Calculated properties

formula & symmetry & case & expt. & theory & remark & result \\
\hline
MgZn3O4 & Cc & neutral native Zn interstitial, supercell size: 32 atoms, reference: pure elements & - & PBEsol & - & formation energy 3.65 eV \\
1T-TiS2 & P-3m1 & Cd substitutional on Ti, 1/9 substitution & - & LDA & - & substitution energy 4.95 eV \\
CsAlCl4(1 0 0) & Pnma & d_slab = 5.8 Å & - & HSE06 & - & calculated smallest direct gap 6.874 eV \\
V12GeAs3 & Fm-3 & - & - & PBEsol+DMFT & - & calculated band gap 0.00 eV \\
SrCaMgP2 & Cmc2_1 & - & - & LDA & - & calculated smallest direct gap 1.308 eV \\
Zr3Ni(1 0 0) & Cmcm & d_slab = 8.0 Å & - & HSEsol & doubtful: it includes the strain energy of another functional's geometry & surface energy 1.97 J/m2 \\
Ca2YAgSe4 & P2/m & Br substitutional on Se (next to 2 Ag, 3 Ca and 1 Y), 1/16 substitution & - & r2SCAN+rVV10 & doubtful: the moment doesn't fit the electron count, so bands are partly filled on this k-mesh & net spin moment of the cell 0.535 μB; largest spin moment on one atom 0.053 μB \\
Ga2BiSbO8 & Cmmm & (100) surface, 9.7 Å film & - & r2SCAN & - & mean distance to the nearest neighbour 1.949 Å; distance between the film's outermost nuclei 9.009 Å; shortest distance between two atoms 1.881 Å \\
In4NAs3 & Amm2 & neutral As monovacancy (site 2 of 2), supercell size: 32 atoms, reference: pure elements & - & SOGGA & doubtful: it includes the strain energy of another functional's geometry & formation energy 1.04 eV \\
2H-WSe2 & P63/mmc & Lu substituting for W, 1 in 8 & - & PET-OMat-S+D3(BJ) (machine-learned potential) & - & substitution energy -0.50 eV \\
Rh2Sb & Pnma & neutral Rh monovacancy (site 2 of 2), 24-atom host supercell & - & LDA & - & density of states within about 0.4 eV of the Fermi level 0.649 states/eV per atom \\
NbIrZn & P-62m & Mg substituting for Zn, 1 in 9 & - & PET-OMat-S (machine-learned potential) & - & substitution energy 0.37 eV \\
YGeS & I4/mmm & Bi substitutional on Ge, 1/10 substitution & - & AM05 & - & density of states within about 0.4 eV of the Fermi level 0.350 states/eV per atom \\
CoVO4 & C2/m & Hf substitutional on vanadium, 1/6 substitution & - & HSE06 & - & substitution energy -0.61 eV \\
LaYSc2O6(1 1 0) & Pmn2_1 & d_slab = 9.3 Å & - & r2SCAN & - & electron affinity 1.28 eV \\
ErTiGe & - & thin (001)-oriented layer, ~8 Å thick, outermost Er replaced by La & - & PBEsol & - & density of states within about 0.2 eV of the Fermi level 0.909 states/eV per atom; spin polarisation near the Fermi level -17.04 %; largest spin moment on one atom 0.328 μB \\
MgScCuZn(1 1 0) & F-43m & d_slab = 4.5 Å & - & r2SCAN & - & mean distance to the nearest neighbour 2.631 Å; distance between the film's outermost nuclei 2.523 Å; shortest distance between two atoms 2.586 Å \\
CuSbS2 & C2/c & - & CuSbS2 (Pnma): volume 20.70 Å³/atom (diffraction) & PBEsol & - & volume 20.2 Å³/atom \\
Mo3Co2NiSi3 & P3m1 & - & - & r2SCAN & - & volume 14.1 Å³/atom \\
Pb5Sn3S4Se4 & Pmm2 & Ga substituting for Sn (site 3 of 3), 1 in 6 & - & PBEsol & - & substitution energy 0.50 eV \\
TaNbMoCr & F-43m & W substituting for Mo, 1 in 8 & - & PBEsol & - & density of states within about 0.4 eV of the Fermi level 0.896 states/eV per atom \\
Ga2AlB2As5 & R3m & - & - & r2SCAN & - & calculated band gap 0.42 eV \\
IrNi7 & Fm-3m & Zn substitutional on Ni (next to 2 Ir and 10 Ni), 1/28 substitution & - & r2SCAN & - & density of states within about 0.4 eV of the Fermi level 1.140 states/eV per atom; spin polarisation near the Fermi level -55.32 %; net spin moment of the cell 20.95 μB; largest spin moment on one atom 0.874 μB \\
Ti3Pd4Ag & Pmma & Au substitutional on Pd (site 2 of 2), 1/16 substitution & - & r2SCAN & - & density of states within about 0.4 eV of the Fermi level 0.704 states/eV per atom; spin polarisation near the Fermi level 18.21 %; net spin moment of the cell 7.516 μB; largest spin moment on one atom 0.780 μB \\
Ag3Cu2(1 1 0) & P4mm & d_slab = 4.0 Å & - & r2SCAN+D3(BJ)+SOC & doubtful & work function 4.49 eV \\
Cu2SiO3 & Cmc2_1 & - & - & LDA & doubtful: it includes the strain energy of another functional's geometry & formation energy -1.69 eV/atom \\
Y2PtIn(1 1 0) & P4/mmm & d_slab = 12.5 Å & - & rMS-RPBEl & - & density of states within about 0.2 eV of the Fermi level 0.715 states/eV per atom \\
Hf4MoGe3 & I4/mcm & - & - & PBEsol & - & formation energy -0.67 eV/atom \\
Pb2CdSnSe4 & R3m & - & - & HSE06 & - & calculated smallest direct gap 0.665 eV \\
NbPdGa & I4mm & (110) surface, 12.3 Å film & - & PBEsol & - & surface energy 1.95 J/m2 \\
TaAlB & C2/c & C substitutional on B, 1/10 substitution & - & r2SCAN & - & substitution energy 1.84 eV \\
C16N8H48Br3Cl & P1 & - & - & PBEsol & - & bulk modulus 10 GPa \\